DFT results

According to revPBE+D3, ilmenite-type CoTiO3 (remark: D3 may have made this false) has a high-frequency dielectric constant of 12.1. Experimentally, it has an electronic permittivity of 5.18 (ilmenite, single crystal, in the basal plane, 300 K, far-infrared reflectivity fit).
At the PBEsol level, Ba5Nb4O15 (space group P-3m1) shows a high-frequency dielectric constant of 5.14.